anatase (TiO2): calculated and measured properties

Thermal expansion at 300 K
- calculated, PBEsol, quasi-harmonic to first order: 5.8 10⁻⁶/K
- calculated, PBEsol: 5.021 10⁻⁶/K
- calculated, r2SCAN: 4.915 10⁻⁶/K
- calculated, PET-OMAD-S (machine-learned potential): 6.037 10⁻⁶/K
- calculated, PET-OMAD, quasi-harmonic to first order (on a structure that the potential relaxed and DFT didn't), by a learned potential: 8.1 10⁻⁶/K
- lab: 10.2 10⁻⁶/K (anatase, polycrystal)
- lab: 5.78 10⁻⁶/K (298.15 K, synchrotron powder X-ray diffraction)

Formation energy
- calculated, MACE-MPA-0+D3(BJ) (machine-learned potential): -3.219 eV/atom
- calculated, LDA: -3.401 eV/atom
- calculated, PBE: -3.048 eV/atom
- calculated, SevenNet-0 (machine-learned potential): -3.092 eV/atom
- calculated, HSE06: -3.211 eV/atom
- calculated, r2SCAN+D4: -3.379 eV/atom
- calculated, PBEsol: -3.157 eV/atom
- calculated, r2SCAN: -3.332 eV/atom
- calculated, rev-vdW-DF2: -3.269 eV/atom
- calculated, PBE+D3(BJ): -3.063 eV/atom
- calculated, vdW-DF-C09: -3.368 eV/atom
- calculated, MS1: -3.243 eV/atom
- calculated, r2SCANh: -3.369 eV/atom
- calculated, HSE06+D3: -3.193 eV/atom
- lab: -223 kcal/mol, or -3.22 eV/atom (formation enthalpy, anatase)
- lab: -939.7 kJ/mol, or -3.246 eV/atom (formation enthalpy, anatase, 298 K)

Volume
- calculated, PBE0: 11.29 Å³/atom
- calculated, PET-OMat-S+D3(BJ) (machine-learned potential): 11.49 Å³/atom
- calculated, HSE06: 11.3 Å³/atom
- calculated, MS2: 11.42 Å³/atom
- calculated, LDA+U: 11.37 Å³/atom
- calculated, SCAN+rVV10: 11.34 Å³/atom
- calculated, PBE+D3: 11.44 Å³/atom
- calculated, vdW-DF3-opt2: 11.43 Å³/atom
- calculated, LDA: 11.04 Å³/atom
- calculated, Buckingham (force field): 11.34 Å³/atom
- calculated, r2SCAN: 11.4 Å³/atom
- calculated, PBEsol: 11.35 Å³/atom
- calculated, r2SCAN0: 11.17 Å³/atom
- calculated, PBE+U: 11.78 Å³/atom
- lab: 11.17 Å³/atom (diffraction)
- lab: 11.36 Å³/atom (diffraction)
- lab: 11.36 Å³/atom (diffraction)